Calculated properties

According to PBEsol, inverse perovskite La₃InN (+2.4% biaxial strain in the (001) plane, other dimensions held) has an average nearest-neighbor distance of 2.775 Å, a shortest bond length from In to its first coordination sphere of 3.624 Å and a longest In–X distance (X = first-shell neighbor) of 3.667 Å.
According to r2SCAN, a sheet of Mo3S4Se2 has a calculated direct band gap of 1.682 eV.
At the PBE level, TiSO₅ (No. 62) shows a calculated direct band gap of 2.244 eV.
At the PBE level, CoNi₂Si₆ (No. 164) (+6.75% shear strain between [1-100] and [0001]) shows an average nearest-neighbor distance of 2.311 Å, a shortest bond length from Co to its first coordination sphere of 2.302 Å and a longest Co–X distance (X = first-shell neighbor) of 2.348 Å.
According to r2SCAN+D4, Hg₁₁Ga₄P₄Cl₁₆ (No. 12) (-2% uniaxial strain along [001]) has a calculated VBM–CBM gap of 2.57 eV.
According to PBEsol, a freestanding sheet of Ca₂CuO₂Br₂ (+1.6% biaxial strain in its plane) (remark: without LO-TO splitting) has an ω_max(Γ) of 575 1/cm.
At the SevenNet-0 (machine-learned potential) level, Pb₂BiTaO₆ (No. 148) shows an elastic stiffness constant C44 of 46.29 GPa, a Poisson's ratio (Voigt–Reuss–Hill average) of 0.348, a polycrystalline longitudinal elastic wave velocity vl of 4.107 km s⁻¹, an aggregate shear-wave velocity VS of 1.983 km s⁻¹ and a Debye temperature from elastic wave velocities of 265.4 K.
At the r2SCAN level, a sheet of MoSe2 shows an ionisation energy of 5.57 eV.
According to PET-OMAD-S (machine-learned potential), YSc₂N₃ (No. 164) (remark: without LO-TO splitting) has an ω_max(Γ) of 633 1/cm.
According to LDA, CaTaNb₂O₆ (No. 38) has an atomic volume of 12.1 Å3/atom.
According to PBEsol, CrTiNbN3 (P3m1) (-2% biaxial strain in the (0001) plane) has a strain perpendicular to the (0001) plane of 1.997 %.
At the LDA level, tungsten monophosphide (No. 109) shows an atomic volume of 14.2 Å3/atom. In the lab, WP (Pnma) shows a volume of 14.39 Å³/atom (diffraction).
According to PBE, ZrSiCSn (No. 156) has a ρ_calc of 5.906 g/cm³, an average nearest-neighbor distance of 2.323 Å, a lattice parameter a of 3.172 Å, a length of lattice vector c of 16.13 Å and a mean distance between the Zr site and its first-shell neighbors of 3.083 Å.
According to PET-OMAD-S (machine-learned potential), ordered W₀.₂₅Mo₀.₇₅N (No. 10) (+1.2% biaxial strain in the (010) plane) has an atomic volume of 10.0 Å3/atom.
At the HSEsol level, a freestanding sheet of cupric fluoride shows a calculated VBM–CBM gap of 4.69 eV.
At the PBE level, SnGe₂N₄ (No. 74) (-0.75% biaxial strain in the (001) plane) shows an electron effective mass m* of 0.13 m_e.
According to PBEsol, cobalt(II) carbonate (No. 167) has a maximum local spin moment of 2.585 μ_B.
At the r2SCAN level, WNbCN (No. 187) (remark: doubtful: it includes the strain energy of another functional's geometry) shows a formation energy per atom of -0.44 eV/atom.
According to PBEsol, Na2KIrF6 (Fm-3m) (on the lattice of Na2KAlF6) has an average nearest-neighbor distance of 2.198 Å and an average Ir-site bond length (6 nearest neighbors) of 1.963 Å.
At the r2SCAN level, beta-Li2SO4 (P21/c) shows an electron effective mass m* of 0.63 m_e.
At the PBEsol level, Pt₃Ni₅Ge₃Si₅ (No. 6) shows a formation energy per atom of -0.55 eV/atom.
At the PBEsol level, ordered Mg₀.₄Zn₀.₆O (No. 160) shows a formation energy per atom of -1.93 eV/atom.
At the vdW-DF level, stannous oxide (No. 216) shows an atomic volume of 22.2 Å3/atom. When SnO (P4/nmm) is measured, the volume is 18.13 Å³/atom (296 K, diffraction).
At the PBE level, cubic cesium tin tribromide (No. 221) (+2% uniaxial strain along [110]) (remark: without LO-TO splitting) shows an ω_max(Γ) of 44 1/cm.
At the LDA level, Ag₆InSn (No. 123) (+1% biaxial strain in the (001) plane) shows a lattice parameter a of 5.845 Å, a length of lattice vector c of 4.078 Å, a ρ_calc of 10.50 g/cm³, an average nearest-neighbor distance of 2.897 Å, a shortest bond length from Sn to its first coordination sphere of 2.916 Å and a longest Sn–X distance (X = first-shell neighbor) of 2.922 Å.
According to PBE+U, HfSiO4 (F-43m) has a calculated direct band gap of 5.142 eV.
At the PET-OMAD-S (machine-learned potential) level, W₂Ag (No. 69) (remark: without LO-TO splitting) shows an ω_max(Γ) of 182 1/cm.
At the LAK level, rock-salt NbC (Fm-3m) (+2.25% biaxial strain in the (001) plane) shows a calculated VBM–CBM gap of 0.00 eV. Experimentally, unstrained NbC (NaCl type, Fm-3m) has a band gap of 0 eV (a metal, no gap).
According to PBE, InAl2P3 (P3m1) (at 8 GPa) has a directional harmonic mean hole mass ⟨1/mh*⟩⁻¹ of 0.333 m_e.
At the PBEsol level, hcp molybdenum shows an average DOS within approximately ±0.2 eV of the Fermi level of 1.283 states/eV per atom, an average Fermi velocity of 5.257 10⁵ m/s and an E − E_bcc of 448.9 meV per atom.
According to AM05, ordered Sc₀.₅Al₀.₅N (No. 156) has a formation energy per atom of -1.64 eV/atom.
According to PBE, zinc-blende gallium(III) phosphide has a calculated VBM–CBM gap of 1.55 eV. As measured, GaP (F-43m) has a band gap of 2.25 eV (zincblende, 300 K).